First-principles data

formula, symmetry, system, functional, result, lab value
ZnGeP2, P-4m2, -, DFT (r2SCAN), mean atomic volume 20 Å³/atom, ZnGeP2 (I-42d): volume 20.05 Å³/atom (diffraction)
CuPS, No. 62, -, DFT (r2SCAN), density 4.05 g/cm^3; energy relative to competing phases 3 meV atom⁻¹; atomisation energy per atom 3.71 eV atom⁻¹; density of states at the Fermi energy 0.04 per eV per atom, -
Hg₁₀PbGe₄Te₂₀, No. 82, -, r2SCAN+rVV10, net magnetization 0.0 μ_B/atom, -
TiZr₃C₄, No. 166, -, DFT (r2SCAN), mean atomic volume 12 Å³/atom, -
N-diniobium pentoxide, No. 12, -, DFT (r2SCAN), ion-clamped dielectric constant (r²SCAN) 4.92, -
CdHgTeS, No. 160, -, HSE06+D3, ΔH_f -0.4 eV atom⁻¹, -
Sn₁₂Ge₂IrTaO₃₂, No. 69, -, hybrid DFT (HSE06), calculated VBM–CBM gap 1.1 eV, -
TaScGe, No. 62, -, DFT (r2SCAN), average formation energy E_f for a vacancy set 2.55 eV, -
VCuK₂Se₄, No. 70, -, r2SCAN+rVV10, ΔH_f -1.0 eV atom⁻¹, -
zinc blende magnesium monosulfide, -, -, DFT (r2SCAN), electron DOS mass 0.28 m_0; hole DOS mass 6.20 m_0; minimum CB to CB+1 separation ΔE_min around the CBM 4.28 eV; smallest principal value of the conduction-band effective mass tensor 0.29 m_0; electron effective mass in the heaviest direction 0.29 m_0; splitting between the spin-up and spin-down conduction band minima 0.00 eV, -
Cd₅HgLi₁₂S₁₂, No. 5, -, r2SCAN+rVV10, density 3.51 g/cm^3; energy relative to competing phases 21 meV atom⁻¹; atomisation energy per atom 3.29 eV atom⁻¹, -
TiAlTlGeO₆, No. 5, -, DFT (r2SCAN), density 3.59 g/cm^3; energy relative to competing phases 67 meV atom⁻¹; atomisation energy per atom 5.57 eV atom⁻¹, -
Li3InV2O8, R3, -, DFT (r2SCAN), density 3.25 g/cm^3; atomisation energy per atom 5.19 eV atom⁻¹, -
Ag2BeSiSe2S2, C2, -, hybrid DFT (HSE06), calculated VBM–CBM gap 2.8 eV, -
indium metal (In), No. 47, -, r2SCAN+rVV10, net magnetization 0.0 μ_B/atom, -
Rb₃SbTe₄, No. 62, (010)-oriented surface, r2SCAN+rVV10, VBM depth below vacuum 4.2 eV, -